DFT results

When InAlO₃ [Cc, No. 9] is calculated with DFT (PBE), the volume is 15 Å³/atom.
When cristobalite SiO₂ [P4₁2₁2, No. 92] is calculated with PET-MAD-S 1.6 (machine-learned potential), the volume is 14 Å³/atom. Experimentally, it has a volume of 14.27 Å³/atom (diffraction).
When cubic perovskite BaZrO₃ ((001) biaxial strain, ε = -1.5%) is calculated with CHGNet 0.3.0 (machine-learned potential), the volume is 15 Å³/atom. Experiment gives unstrained BaZrO3 (Pm-3m) a volume of 14.73 Å³/atom (diffraction).
When NaCrP₂S₇ [C2, No. 5] is calculated with DFT (PBE), the volume is 25 Å³/atom.
We ran PBE+D3(BJ) on AuLi [P6₃/mmc, No. 194] and found that its volume is 17 Å³/atom.
We ran MACE-MPA-0 (machine-learned potential) on simple cubic Si (at 5 GPa) and found that its volume is 15 Å³/atom. As measured, Si (Fd-3m) at ambient pressure has a volume of 20.02 Å³/atom (diffraction).
We ran DFT (PBEsol) on ordered Mg₀.₅Zn₀.₅O [Pmc2₁, No. 26] (uniaxial [100] strain of +1%) and found that its volume is 12 Å³/atom.
We ran DFT (PBEsol) on LiMg2Cd3O8 [R3m] and found that its volume is 12 Å³/atom.
When 4H-Ge [P63/mmc] (at 8 GPa) is calculated with PBE+D3(BJ), the volume is 21 Å³/atom. Experiment gives Ge (Fd-3m) at ambient pressure a volume of 22.63 Å³/atom (diffraction).
When Ba₂LaAg₃O₆ [P4/mmm, No. 123] ((110) biaxial strain, ε = +4.5%) is calculated with DFT (PBEsol), the volume is 18 Å³/atom.
We ran PET-OMat-S (machine-learned potential) on TiGe₂ [P6/mmm, No. 191] and found that its volume is 17 Å³/atom. In the lab, TiGe2 (Fddd) shows a volume of 15.97 Å³/atom (diffraction).
When NaEuSn [P6₃mc, No. 186] is calculated with PBE+U, the volume is 32 Å³/atom.
We ran DFT-LDA on MnV₂O₆ [C2/m, No. 12] and found that its volume is 12 Å³/atom.
We ran EAM (force field) on B2 CoFe (uniaxial [111] strain of +2%) and found that its volume is 11 Å³/atom. In the lab, unstrained CoFe (Pm-3m) shows a volume of 11.66 Å³/atom (diffraction).
When TmCo₂Si₂ [I4/mmm, No. 139] is calculated with DFT (PBE), the volume is 15 Å³/atom.
We ran PET-OMat-S (machine-learned potential) on Ga₃Al₂Sb₃Bi₂ [R3m, No. 160] ((0001) biaxial strain, ε = -2%) and found that its volume is 31 Å³/atom.
When ordered Sn₀.₅Ge₀.₅Se₂ [P2/m, No. 10] ((100) biaxial strain, ε = -3%) is calculated with DFT-LDA, the volume is 23 Å³/atom.
When ZrSi₃O₈ [Fmm2, No. 42] is calculated with rigid-ion Morse (force field), the volume is 21 Å³/atom.
When wurtzite MgTe [P6₃mc, No. 186] ((0001) biaxial strain, ε = -1.5%) is calculated with DFT (PBE), the volume is 34 Å³/atom. Experiment gives unstrained MgTe (P63mc) a volume of 32.42 Å³/atom (diffraction).
We ran PET-MAD-S 1.6 (machine-learned potential) on WTi₂SnS₈ [C2/m, No. 12] (uniaxial [001] strain of -1%) and found that its volume is 20 Å³/atom.
We ran DFT (PBE) on ordered Sn₀.₂Si₀.₈ [Cm, No. 8] ((010) biaxial strain, ε = +1%) and found that its volume is 23 Å³/atom.
We ran SevenNet-l3i5 (machine-learned potential) on SrCu₂Sb₂ [P3̄m1, No. 164] and found that its volume is 25 Å³/atom.
When Ge5Sn [I-4m2] is calculated with DFT (PBEsol), the volume is 25 Å³/atom.
When ordered W₀.₅Mo₀.₅Co₃ [P6̄m2, No. 187] ((0001) biaxial strain, ε = +1%) is calculated with EAM (force field), the volume is 12 Å³/atom.